Computed values

compound; space group; observed; functional; remark; result
Li2Mg5In2O9; #8; -; G0W0 with the Bethe-Salpeter equation (from r2SCAN); estimated for the indirect exciton, with the direct one at 5.50 eV; theoretical optical gap by G0W0 and the Bethe-Salpeter equation 5.26 eV
Ti3SnO8; #3; -; G0W0 with the Bethe-Salpeter equation (from r2SCAN); estimated for the indirect exciton, with the direct one at 3.94 eV; theoretical optical gap by G0W0 and the Bethe-Salpeter equation 3.73 eV
rutile SnO2; P42/mnm; band gap = 3.5 eV (approximate); G0W0 with the Wannier-Mott model (from r2SCAN); with the binding by the Wannier-Mott model; "theoretical optical gap by G0W0 and the Bethe-Salpeter equation 3.26 eV; energy of the lowest direct exciton by G0W0 and the Bethe-Salpeter equation 3.26 eV"
Sc3RhS6; R3; -; G0W0 with the Bethe-Salpeter equation (from r2SCAN); estimated for the indirect exciton, with the direct one at 1.79 eV; theoretical optical gap by G0W0 and the Bethe-Salpeter equation 1.73 eV
LaInTi2Sb2O12; P312; -; G0W0 with the Bethe-Salpeter equation (from r2SCAN); -; "theoretical optical gap by G0W0 and the Bethe-Salpeter equation 4.19 eV; theoretical binding energy of the exciton that the optical gap counts 0.75 eV"
Ca2Ti3O8; #12; -; G0W0 with the Bethe-Salpeter equation (from r2SCAN); estimated for the indirect exciton, with the direct one at 4.21 eV; theoretical optical gap by G0W0 and the Bethe-Salpeter equation 4.03 eV
ZrSnO3; #14; -; G0W0 with the Bethe-Salpeter equation (from r2SCAN); estimated for the indirect exciton, with the direct one at 3.33 eV; theoretical optical gap by G0W0 and the Bethe-Salpeter equation 3.23 eV
LiAl2O2N; Cmc21; -; G0W0 with the Bethe-Salpeter equation (from r2SCAN); -; "theoretical optical gap by G0W0 and the Bethe-Salpeter equation 6.36 eV; energy of the lowest direct exciton by G0W0 and the Bethe-Salpeter equation 6.36 eV; theoretical binding energy of the exciton that the optical gap counts 0.31 eV"
Ga2S3; I-42d; Ga2S3 (monoclinic, Cc): band gap = 3.05 eV (single crystal, 300 K, thermoreflectance); G0W0 with the Wannier-Mott model (from r2SCAN); with the binding by the Wannier-Mott model; theoretical optical gap by G0W0 and the Bethe-Salpeter equation 3.07 eV
fluorite-type BaF2; -; band gap = 10.5 eV; G0W0 with the Bethe-Salpeter equation (from r2SCAN); estimated for the indirect exciton, with the direct one at 9.27 eV; theoretical optical gap by G0W0 and the Bethe-Salpeter equation 9.16 eV
CsBa3(CN2)(N3)F4; Cmme; -; G0W0 with the Bethe-Salpeter equation (from r2SCAN); -; "theoretical optical gap by G0W0 and the Bethe-Salpeter equation 4.36 eV; energy of the lowest direct exciton by G0W0 and the Bethe-Salpeter equation 4.36 eV; theoretical binding energy of the exciton that the optical gap counts 1.26 eV"
kyawthuite (BiSbO4); -; -; G0W0 with the Bethe-Salpeter equation (from r2SCAN); -; "theoretical optical gap by G0W0 and the Bethe-Salpeter equation 4.22 eV; energy of the lowest direct exciton by G0W0 and the Bethe-Salpeter equation 4.28 eV; theoretical binding energy of the exciton that the optical gap counts 0.42 eV"